Simulation summary

* Cu3Ga (Pm-3m): HSE06 computed bandgap energy 0.00 eV
* Ca8Y (I4/mmm): r2SCAN cell length a 11.67 Å, unit cell dimension c 5.530 Å
* CsScUSe5 (Cmcm): PBEsol cell length a 3.930 Å, b-axis lattice constant 21.18 Å, unit cell dimension c 10.63 Å
* SrZnO2 (P3_121): PBEsol (remark: without LO-TO splitting) top zone-centre optical mode 625 cm-1
* Hf2V3Fe (R-3m), Sc-on-Hf substitution (Sc(Hf)), 1 of 8 replaced: r2SCAN density of electronic states g(E) within roughly 0.4 eV on either side of the Fermi level 1.080 states/eV per atom
* BaZrN2 (P4/nmm): GW (G0W0 from r2SCAN) computed bandgap energy 2.02 eV; vs expt.: band gap = 1.97 eV (polycrystal, optical absorption edge)
* Hf2TiN3 (P21/m), (100) surface, 16.2 Å film: HSE06 (remark: doubtful: it includes the strain energy of another functional's geometry) surface energy 2.55 J/m2
* RbAgI2 (I-4m2): SevenNet-0 (machine-learned potential) lowest Γ-point phonon frequency excluding acoustic modes (imaginary reported as negative) 30.63 cm-1